Computed values

When InAlS$_2$O in C2 is calculated with DFT (PBEsol) (remark: doubtful: the gap is so narrow that the bands may be inverted), the directionally averaged hole effective mass (harmonic mean) is 0.353 mₑ.

When the neutral Si vacancy (V$_{Si}$) in Ni$_2$MnSi in Fm$\bar{3}$m (calculated in a cell of 32 atoms) is calculated with SCAN, the DOS near E$_F$ (about ±0.4 eV) is 0.565 states/eV per atom, the spin polarization near E$_F$ is -26.46 % and the highest spin magnetic moment among all atomic sites is 3.663 μB.

When the (010) Sb$_4$SeTe$_5$ surface in C2/m (film thickness 8.5 Å) is calculated with DFT (PBE), the mean nearest-neighbour distance is 2.777 Å, the vertical distance between the film's topmost and bottommost nuclei is 8.982 Å and the minimum atomic pair distance r$_{min}$ is 2.689 Å.

We ran DFT (PBEsol) on the (110) surface of B2 HfRu in Pm-3m (11.3 Å film) and found that its work function φ is 4.44 eV.

When Ta substituting for Zr (Ta$_{Zr}$) in cubic BaZrO$_3$ (1/7 substitution) is calculated with DFT (LDA), the substitution energy E$_{sub}$ is 1.97 eV.

When the (111) GdPt$_3$ surface in Pm$\bar{3}$m (film thickness 4.7 Å) is calculated with DFT (PBE) (remark: doubtful: it includes the strain energy of another functional's geometry), the surface energy γ is 1.28 J/m^2.

We ran LDA (VWN) on the neutral Ba vacancy (V$_{Ba}$) in cubic BaSnO$_3$ in Pm$\bar{3}$m (calculated in a cell of 40 atoms) and found that its theoretical largest spacing between adjacent energy levels near the Fermi level is 0.762 eV and its theoretical gap between the highest occupied and lowest unoccupied levels is 0.000 eV. As measured, undoped BaSnO3 (cubic perovskite, Pm-3m) has a band gap of 2.99 eV (single crystal, 297 K, indirect, optical transmission).

When the neutral N vacancy (V$_{N}$) (next to 1 B) in AlBN$_2$ in R3m (calculated in a cell of 28 atoms) is calculated with HSE06@PBE, the theoretical largest spacing between adjacent energy levels near the Fermi level is 2.138 eV, the theoretical gap between the highest occupied and lowest unoccupied levels is 1.332 eV, the total magnetization of the cell is 1 μB and the highest spin magnetic moment among all atomic sites is 0.087 μB.

When the (100) orthorhombic TiNiSi surface in Pnma (film thickness 6.1 Å) is calculated with DFT (PBEsol), the mean nearest-neighbour distance is 2.331 Å, the vertical distance between the film's topmost and bottommost nuclei is 5.708 Å and the minimum atomic pair distance r$_{min}$ is 2.210 Å.

When the (100) surface of TiNbO4 in I-4m2 (5.9 Å film) is calculated with BLYP (remark: doubtful), the spin polarization near E$_F$ is 20.79 %.

We ran DFT (LDA) on Sb$_4$Se$_3$SI$_4$ in Pm (remark: doubtful: it includes the strain energy of another functional's geometry) and found that its formation energy is -0.64 eV atom⁻¹.

We ran DFT (LDA) on the (110) surface of MnCoB4 in Pmm2 (9.4 Å film) and found that its work function φ is 5.35 eV.

We ran DFT (LDA) on BN in P$\bar{6}$m2 and found that its theoretical direct band gap is 4.256 eV. Experiment gives BN (hexagonal (h-BN), P63/mmc) a smallest direct gap of 6.45 eV (film, doped, 300 K, photocurrent excitation spectroscopy).

We ran r²SCAN+rVV10 on the neutral Te self-interstitial (Te$_{i}$) in Ge$_8$S$_2$Se$_3$Te$_3$ in Pm (32-atom supercell, elemental reference states) (remark: doubtful: it includes the strain energy of another functional's geometry) and found that its formation energy is 1.50 eV.

We ran DFT (LDA) on Mg3Ag5 in C222 and found that its average volume per atom is 16.6 Å³/atom.

We ran rev-vdW-DF2 on Ge$_4$CSi$_3$ in P3m1 and found that its formation energy is 0.37 eV atom⁻¹.

We ran DFT (PBEsol) on Ta2Nb3CN4 in I4/mmm and found that its stiffness matrix element C44 is 100.4 GPa.

We ran DFT (r2SCAN) on the (001) surface of YNbO4 in P2/c (5.3 Å film) and found that its valence band maximum below the vacuum level is 7.55 eV.

We ran DFT (PBE) on the (10$\bar{1}$0) RhCo$_2$ surface in P$\bar{3}$m1 (film thickness 11.3 Å) and found that its DOS near E$_F$ (about ±0.2 eV) is 1.310 states/eV per atom, its spin polarization near E$_F$ is -47.63 % and its highest spin magnetic moment among all atomic sites is 1.942 μB.

When a neutral Si-on-Ge antisite defect (Si$_{Ge}$) in Zn$_2$GeSiN$_4$ in Pc (calculated in a cell of 32 atoms) is calculated with HSE06@PBE, the theoretical largest spacing between adjacent energy levels near the Fermi level is 4.283 eV and the theoretical gap between the highest occupied and lowest unoccupied levels is 4.283 eV.

We ran DFT (PBE) on a neutral Al-on-Y antisite defect (Al$_{Y}$) in YScAlN$_3$ in P3m1 (24-atom supercell, elemental reference states) (remark: doubtful: it includes the strain energy of another functional's geometry) and found that its formation energy is 1.25 eV.

When vanadium substituting for Ta in TaWS$_4$ in P$\bar{6}$m2 (1/4 substitution) is calculated with rev-vdW-DF2, the DOS near E$_F$ (about ±0.4 eV) is 0.348 states/eV per atom, the spin polarization near E$_F$ is -1.78 %, the total magnetization of the cell is 0.913 μB and the highest spin magnetic moment among all atomic sites is 0.547 μB.

We ran DFT (PBEsol) on Fe$_2$Ni$_3$ in C2/m and found that its average volume per atom is 10.7 Å³/atom.

When the (100) surface of ZrO2 in P42/nmc (21.7 Å film) is calculated with DFT (PBE), the valence band maximum below the vacuum level is 5.89 eV.